At the DFT-HSE06 level, Sc2RuZn2 in I4/mmm shows a lowest zone-centre optic mode frequency (negative when imaginary) of 104.6 cm-1. At the DFT-r2SCAN level, WCu5 in R32 shows an E_f of 0.37 eV atom⁻¹. According to DFT-PBEsol, ordered Sn0.25Si0.75 in P-4m2, tetragonal (at 1 GPa) has a volume per atom of 22.9 Å³/atom. According to DFT-r2SCAN, monoclinic wolframite-type copper tungstate (remark: not the ground state) has a volume per atom of 10.9 Å³/atom. Measurements on CuWO4 (P-1) find a volume of 11.10 Å³/atom (diffraction). At the r2SCAN+rVV10 level, SrGe2I6 in C2/m, monoclinic (remark: without LO-TO splitting) shows a highest optical phonon frequency at Γ of 164 cm-1. At the MACE-MPA-0 (machine-learned potential) level, Al2Ga3N3O3 in Pmm2 shows a compression modulus of 106 GPa. According to DFT-HSE06, cubic magnesium silicide (biaxially strained by +3% in the (110) plane) has a calculated energy gap of 0.39 eV. Experimentally, unstrained Mg2Si (antifluorite, Fm-3m) has a band gap of 0.78 eV (indirect, extrapolated to 0 K, electrical measurements). According to r2SCAN+D3(BJ)-ATM, YScAl2N4 in P4mm has a direction-averaged hole mass mh (harmonic mean) of 0.385 m_0.